Simulation summary

crystal	symmetry	theory	volume [Å³/atom]	experiment
BaAg2SiTe4	I222	r2SCAN+rVV10	31	-
ZnCrF5	C2/c	r2SCAN+U	12	-
Nd2Ni2Cl	P63/mmc	r2SCAN	22	-
A15 trivanadium silicide	-	PBEsol	13	volume = 13.30 Å³/atom (diffraction)